Computed values

- NiYP (#194), (0001)-oriented surface, NiP termination above Y: r2SCAN work function 5.11 eV
- double perovskite Ca2NaIO6, (001)-oriented surface, Ca termination above O: r2SCAN surface energy 1.23 J/m²
- Pd2SrGe2 (#139), (103)-oriented surface, Pd termination above Ge: r2SCAN surface energy 0.80 J/m²
- ZnTe, Al-for-Zn substitution complexed with a Cl-for-Te substitution: HSE06 (remark: the host may rearrange around Al_Zn–Cl_Te(0); Al_Zn–Cl_Te can rearrange into a lower defect) net spin moment (charge 0) 0 μB
- In2TeSe4 (#87), Se-on-In antisite defect: r2SCAN+rVV10 with HSE06 band edges (remark: further charges may be stable) transition level above valence band (+1/0) 0.71 eV, transition level below conduction band (+1/0) 1.34 eV, transition level above valence band (0/-1) 0.80 eV, transition level below conduction band (0/-1) 1.26 eV
- Nb2Cs5S4Cl9 (#71), O-for-Cl substitution, 8l site at (0, 0.25, 0.13), under the defect's most favorable growth conditions: r2SCAN+rVV10 with HSE06 band edges formation energy with Fermi level at valence band top (charge +1) 1.48 eV, formation energy with Fermi level at valence band top (charge 0) 1.68 eV, formation energy with Fermi level at valence band top (charge -1) 2.79 eV
- ordered Hf0.5Ti0.5O2 (#2), O-site vacancy, site multiplicity 2, Wyckoff letter i, coordinates 0.29, 0.04, 0.38: r2SCAN with HSE06 band edges (remark: further charges may be stable) transition level above valence band (+2/+1) 3.44 eV, transition level below conduction band (+2/+1) 1.48 eV, transition level above valence band (+1/0) 3.70 eV, transition level below conduction band (+1/0) 1.21 eV
- Ca2P2S6 (P21/c), Cl on S's site, site 4e at 0.08 0.19 0.93, in the growth that favours it most: r2SCAN with HSE06 band edges (remark: further charges may be stable) formation energy with Fermi level in mid gap 1.42 eV
- NdPdSn (Pnma), (001) surface, ending in Nd over PdSn: r2SCAN outer atoms move out from slab middle (Nd) -0.33 Å
- MoTe2O7 (#14), (001)-oriented surface, O termination above MoO2: r2SCAN surface energy 0.33 J/m²
- CH3CsN2O (#19), pair of N_O and O_N antisite defects, charge: 0: r2SCAN+rVV10 (remark: ends as another defect, in which an exchanged atom lies far from the site that it was given) energy to exchange two nearby atoms 0.86 eV
- Ba3CaBi2O9 (P-3m1), (10-10) surface, ending in half a plane of O over BaBiO, 2 O and BaCaO: r2SCAN surface energy 0.92 J/m²
- Ta2Ni3S8 (Pbam), Ta vacancy: r2SCAN with HSE06 band edges (remark: further charges may be stable) unpaired electrons (charge +1) 0.00, unpaired electrons (charge 0) 3, unpaired electrons (charge -1) 2
- Sc2VO8As (#119), (100)-oriented surface, 2 O termination above Sc2VO4As, from the bulk band edges: r2SCAN ionization energy 8.24 eV
- L21 InMnNi2, (100)-oriented surface, a half-occupied layer of Ni termination above MnIn: r2SCAN outer atoms move out from slab middle (Ni) -0.32 Å
- D024 TiPt3 (P63/mmc): r2SCAN volume 15.1 Å³ per atom; vs observed: TiPt3 (P-3m1): volume 14.61 Å³/atom (diffraction)
- GeSi3 (P-4m2), Sn on Ge's site, in the growth that favours it most: r2SCAN with HSE06 band edges formation energy with Fermi level at valence band top (charge 0) 0.57 eV
- Ba2ZnBi2 (Ibam), Zn on Ba's site, in the growth that favours it most: r2SCAN+rVV10 with HSE06 band edges (remark: further charges may be stable) formation energy with Fermi level in mid gap 1.35 eV
- orthorhombic Bi2Se3, Se-on-Bi antisite defect, Wyckoff 4c, x = 0.01, y = 0.25, z = 0.17: r2SCAN+rVV10 with HSE06 band edges transition level above valence band (+1/-1) 0.65 eV, transition level below conduction band (+1/-1) 0.88 eV
- Ca2As (#139), (001)-oriented surface, Ca termination above As: r2SCAN+rVV10 outer atoms move out from slab middle (Ca) -0.08 Å
- ordered CdSe0.75S0.25 (#31): r2SCAN+rVV10 nearest neighbours (Cd–S) 2.54 Å, nearest neighbours (Cd–Se) 2.64 Å
- ordered Ba0.25Sr0.75O (#221), (210)-oriented surface, BaSrO2 termination above Sr2O2, from the bulk band edges: HSE06 electron affinity -0.04 eV
- Mg2Te3O8 (#15), (100)-oriented surface, a half-occupied layer of O termination above a half-occupied layer of Te, a half-occupied layer of O and O, from the bulk band edges: HSE06 electron affinity 1.85 eV
- ordered ZnGe0.5Si0.5P2 (#82), (001)-oriented surface, a half-occupied layer of P termination above ZnSi, from the bulk band edges: HSE06 ionization energy 6.11 eV